{"formula": "Hf2ZrSnS8", "sg": "No. 3", "xc": "r2SCAN+D3(BJ)", "volume per atom [Å³/atom]": 22.7}
{"formula": "Mg2HfBiO6", "sg": "No. 146", "case": "(0001) plane strained biaxially by -2.4%", "xc": "GGA-PBEsol", "volume per atom [Å³/atom]": 11.6}
{"formula": "Cs2AuAs", "sg": "Cmcm", "xc": "GGA-PBEsol", "volume per atom [Å³/atom]": 35.2}
{"formula": "AcAuTeO6", "sg": "No. 149", "xc": "r²SCAN", "volume per atom [Å³/atom]": 15.2}
{"formula": "beta-dichromium nitride", "sg": "No. 162", "case": "under an applied pressure of 12 GPa", "xc": "r²SCAN", "volume per atom [Å³/atom]": 9.2, "observed": "Cr2N (P-31m) at ambient pressure: volume = 9.97 Å³/atom (diffraction)"}
{"formula": "Sc3Ag2Si4", "sg": "No. 12", "xc": "SevenNet-l3i5 (machine-learned potential)", "volume per atom [Å³/atom]": 17.8}
{"formula": "TaNbCo3Al3", "sg": "No. 99", "case": "(001) plane strained biaxially by +1%", "xc": "MS-B86bl", "volume per atom [Å³/atom]": 13.9}
{"formula": "In2Al2NP3", "sg": "P3m1", "xc": "r²SCAN", "volume per atom [Å³/atom]": 20.4}
{"formula": "Pb4CdS4Te", "sg": "No. 87", "xc": "GGA-PBEsol", "volume per atom [Å³/atom]": 26.1}
{"formula": "Sr2Ca3Ni2", "sg": "No. 12", "xc": "GGA-PBEsol", "volume per atom [Å³/atom]": 29.8}
{"formula": "HfNb2Cu", "sg": "No. 123", "xc": "WC", "volume per atom [Å³/atom]": 17.1}
{"formula": "HfNbPtS6", "sg": "P3m1", "case": "-1.5% biaxial strain in the (0001) plane", "xc": "rev-vdW-DF2", "volume per atom [Å³/atom]": 19.6}